First-principles data

PBEsol+SOC gives FePt2Zn (space group P4/mmm) a density of states within about 0.2 eV of the Fermi energy of 0.488 states/eV per atom, a maximum site-projected spin moment of 2.938 μ_B and a magnitude of the largest atomic orbital magnetic moment of 0.066 μ_B. vdW-DF2 predicts that Mo2Co3Al (space group Cmmm) (at 2 GPa) has a density of states within about 0.2 eV of the Fermi energy of 0.882 states/eV per atom. WC gives Zr5Cr (space group Cmmm) a density of states within about 0.2 eV of the Fermi energy of 1.554 states/eV per atom, a spin polarization near EF of -17.61 % and a maximum site-projected spin moment of 2.291 μ_B. r2SCAN gives ScVIr6 (space group P4/mmm) ([100]–[001] shear strain: +0.75%) a density of states within about 0.2 eV of the Fermi energy of 0.727 states/eV per atom, an energy relative to the unstrained structure of 0.603 meV atom⁻¹ and a shear stress of 1.758 GPa. vdW-DF2 predicts that MgCoSn2 (space group Cmcm) (with the lattice vectors of MgIrSn2) has a density of states within about 0.2 eV of the Fermi energy of 0.620 states/eV per atom. PBEsol predicts that MgAu2Ga (space group P6_3/mmc) has a density of states within about 0.2 eV of the Fermi energy of 0.223 states/eV per atom. MVS gives HfTa4C3N (space group Cm) (+1% strain applied along the [100] axis) a density of states within about 0.2 eV of the Fermi energy of 0.404 states/eV per atom. vdW-DF-cx gives tetragonal MoB (pressurized to 10 GPa) a density of states within about 0.2 eV of the Fermi energy of 0.314 states/eV per atom. WC predicts that Hf2Al2C3 (space group C2/m) has a density of states within about 0.2 eV of the Fermi energy of 0.288 states/eV per atom. PBEsol predicts that Y2CoNi3Si4 (space group P-4m2) ((100)-plane biaxial strain: +1.5%) has a density of states within about 0.2 eV of the Fermi energy of 0.532 states/eV per atom, a spin polarization near EF of 5.27 %, a maximum site-projected spin moment of 0.415 μ_B, an energy relative to the unstrained structure of 5.835 meV atom⁻¹ and an avg. in-plane stress (+ = tension) of 4.259 GPa. LDA predicts that Au2SnSb2 (space group R-3m) has a density of states within about 0.2 eV of the Fermi energy of 0.476 states/eV per atom. PBEsol+SOC gives Co3Ru2 (space group P4/mmm) a density of states within about 0.2 eV of the Fermi energy of 1.392 states/eV per atom, a maximum site-projected spin moment of 1.714 μ_B and a magnitude of the largest atomic orbital magnetic moment of 0.073 μ_B. HSE06 predicts that HgSc2Zr (space group P4/mmm) (with the lattice vectors of MgSc2Zr) has a density of states within about 0.2 eV of the Fermi energy of 0.538 states/eV per atom and a mean Fermi velocity ⟨vF⟩ of 4.213 10⁵ m/s. WC gives Ba2RuPdZn (space group Imm2) (with the lattice vectors of Ca2RuPdZn) a density of states within about 0.2 eV of the Fermi energy of 0.337 states/eV per atom. optB88-vdW predicts that CsCl-type RuGa ((001)-plane biaxial strain: +1.5%) has a density of states within about 0.2 eV of the Fermi energy of 0.968 states/eV per atom, a mean Fermi velocity ⟨vF⟩ of 4.565 10⁵ m/s, an energy relative to the unstrained structure of 5.028 meV atom⁻¹ and an avg. in-plane stress (+ = tension) of 3.908 GPa. r2SCAN gives IrPt2PdSi4 (space group Pm) ((010)-plane biaxial strain: -1%) a density of states within about 0.2 eV of the Fermi energy of 0.218 states/eV per atom, an energy relative to the unstrained structure of 2.595 meV atom⁻¹ and an avg. in-plane stress (+ = tension) of -2.861 GPa. WC predicts that ordered Nb2W2.5Mo0.5 (space group P4/mmm) has a density of states within about 0.2 eV of the Fermi energy of 0.503 states/eV per atom. PBEsol predicts that UFeGa (space group P-62m) (+2.4% strain applied along the [0001] axis) has a density of states within about 0.2 eV of the Fermi energy of 1.700 states/eV per atom, a spin polarization near EF of 31.02 %, a maximum site-projected spin moment of 0.806 μ_B, an energy relative to the unstrained structure of 4.036 meV atom⁻¹ and a σ_uniaxial (tensile > 0) of 3.175 GPa. PBEsol predicts that La2Ru2CPb2 (space group C2/m) (pressurized to 1 GPa) has a density of states within about 0.2 eV of the Fermi energy of 0.576 states/eV per atom. r2SCAN predicts that Sc4CoCu2Ga (space group R-3m) (+2.4% biaxial strain in the (10-10) plane, other dimensions held) has a density of states within about 0.2 eV of the Fermi energy of 0.608 states/eV per atom and an avg. in-plane stress (+ = tension) of 4.926 GPa. LDA gives HfTiCu (space group P4/nmm) a density of states within about 0.2 eV of the Fermi energy of 0.644 states/eV per atom. rSCAN predicts that PtAg (space group R-3m) has a density of states within about 0.2 eV of the Fermi energy of 0.619 states/eV per atom and a mean Fermi velocity ⟨vF⟩ of 5.840 10⁵ m/s. r2SCAN predicts that W5Al2C3 (space group R-3m) (pressurized to 10 GPa) has a density of states within about 0.2 eV of the Fermi energy of 0.599 states/eV per atom. r2SCAN predicts that Ta3Fe (space group Pm-3n) has a density of states within about 0.2 eV of the Fermi energy of 0.696 states/eV per atom, a Voigt–Reuss–Hill shear modulus of 95.58 GPa, a modulus of elasticity (Hill average) of 251.6 GPa, an elastic stiffness coefficient c11 of 445.8 GPa, an elastic stiffness coefficient c12 of 119.5 GPa and an elastic stiffness coefficient c44 of 65.80 GPa. PBEsol predicts that Ti6CoGa2 (space group P-62m) has a density of states within about 0.2 eV of the Fermi energy of 1.290 states/eV per atom. mBEEF predicts that Cu5Al4 (space group I4/mmm) has a density of states within about 0.2 eV of the Fermi energy of 0.318 states/eV per atom. optB88-vdW gives Nb3GaN (space group Cmcm) ((001) in-plane biaxial strain of +1.6%, no out-of-plane cell relaxation) a density of states within about 0.2 eV of the Fermi energy of 0.498 states/eV per atom. LDA predicts that Al4Co (space group Cmmm) has a density of states within about 0.2 eV of the Fermi energy of 0.281 states/eV per atom. HISS+SOC predicts that Ti4WCo (space group Cmmm) has a density of states within about 0.2 eV of the Fermi energy of 0.876 states/eV per atom. HSE06 gives NbPt5Cu2 (space group I4/mmm) (remark: doubtful: the average over energy may be far from the value at the Fermi level itself, and can even change the other way) a density of states within about 0.2 eV of the Fermi energy of 0.274 states/eV per atom. WC gives β-W-type Nb3In (+1.5% strain applied along the [110] axis) a density of states within about 0.2 eV of the Fermi energy of 1.499 states/eV per atom. Measurements on InAs (F-43m) find a shear modulus of 29.5 GPa (isotropic average of measured elastic constants) and a Young's modulus of 74 GPa. HSE06 gives rock-salt InAs (space group Fm-3m) a density of states within about 0.2 eV of the Fermi energy of 0.490 states/eV per atom, a mean Fermi velocity ⟨vF⟩ of 8.850 10⁵ m/s, a Voigt–Reuss–Hill shear modulus of 30.48 GPa, a modulus of elasticity (Hill average) of 80.18 GPa, an elastic stiffness coefficient c12 of 34.20 GPa and an elastic stiffness coefficient c44 of 19.40 GPa.